| formula | symmetry | case | observed | method | remark | result |
|---|---|---|---|---|---|---|
| triclinic Mg2Mn3O7 | #2 | - | - | r2SCAN | - | shear modulus 60 GPa; Young's modulus 158 GPa |
| tetragonal CaLa2Sb2 | #139 | (001) surface plane | - | r2SCAN | - | adsorption energy of whole H2O in r2SCAN -0.71 eV |
| orthorhombic KCuHfS3 | #63 | - | - | r2SCAN | - | shear modulus 29 GPa; Young's modulus 72 GPa |
| orthorhombic Y2InGe2 | #65 | (010) surface plane | - | r2SCAN | - | work function 4.09 eV |
| orthorhombic Hf2O | #58 | (111) surface plane | - | r2SCAN | - | surface energy 1.89 J/m² |
| cubic In3S4 | #217 | - | - | r2SCAN | - | density 4.92 g/cm³; energy above competing phases 79 meV/atom; cohesive energy 3.39 eV/atom; states at Fermi level 0.28 per eV per atom |
| orthorhombic LiCrTi2N4 | #74 | neutral vacant N site | - | PBEsol | - | change of the net moment by a vacancy 0.05 μB |
| trigonal Mn2Co3Al | #164 | (10-12) surface plane, slab: large | - | RPBE | - | adsorption energy of H by RPBE -0.73 eV; adsorption energy of Cl by RPBE -1.64 eV; adsorption energy of H less that of Cl by RPBE 0.91 eV |
| tetragonal FeGaAl | #129 | - | - | r2SCAN | - | mean surface energy of the equilibrium shape 1.38 J/m²; share of the equilibrium shape on its main form of face 46 %; flatness of the equilibrium shape 1.14; elongation of the equilibrium shape 1; formation energy of a 5 nm particle 0.052 eV per atom |
| orthorhombic WCo2B4 | #71 | - | - | r2SCAN | with spin-orbit coupling | energy above competing phases 42 meV/atom |
| orthorhombic KPtGe2 | #63 | - | - | r2SCAN | - | density 7.08 g/cm³; energy above competing phases 60 meV/atom; cohesive energy 3.92 eV/atom; states at Fermi level 0.40 per eV per atom |
| PbHfO3 | I4/m | - | PbHfO3 (perovskite, Pbam): band gap 3.4 eV (optical measurement) | HSE06 | - | calculated band gap 3.42 eV |
| cubic BiCoS | #198 | neutral vacant Bi site | - | r²SCAN+rVV10 | - | change of the net moment by a vacancy 1.67 μB |
| hexagonal CaCuBi | #194 | - | - | r2SCAN | - | calculated band gap 0.00 eV |
| tetragonal Ba3In2O5Cl2 | #139 | - | - | r2SCAN | - | magnetic moment 0.00 μB per atom |
| tetragonal Cu2MgSnTe4 | #121 | - | - | HSE06 with spin-orbit coupling where it matters, at 300 K | - | density-of-states mass of the holes in HSE06 0.68 mₑ |
| monoclinic YHf4N | #15 | (100) surface plane | - | r2SCAN | - | adsorption energy of H by r2SCAN -1.28 eV |
| monoclinic Ba24Sr11CuO36 | #6 | - | - | r²SCAN0 | the magnetic order is undecided | magnetic moment 0.01 μB per atom |
| hexagonal Hf3Se2 | #194 | - | - | r²SCAN+D4 | - | magnetic moment 0.00 μB per atom |
| Co2Ir3 | R-3m | - | - | r2SCAN | - | volume 13.1 Å³ per atom |
| La11Au12GeBi16 | P1 | - | - | HSEsol | - | volume 26.8 Å³ per atom |
| orthorhombic NaCdBi | #62 | (010) surface plane | - | r²SCAN+rVV10 | - | surface energy 0.48 J/m² |
| orthorhombic CaSc5Pd6 | #65 | (100) surface plane | - | r2SCAN | - | surface energy 1.18 J/m² |
| monoclinic Mo2NiSb | #12 | - | - | r2SCAN | - | magnetic moment 0.00 μB per atom |